Within PBEsol+D3(BJ), stishovite (silicon dioxide) (P42/mnm, No. 136) (under uniaxial strain of -1% in the [110] direction) is found to have a calculated band gap of 5.44 eV. Experimentally, unstrained SiO2 (P42/mnm) has an optical gap of 8.75 eV (single crystal, 290 K, optical absorption threshold).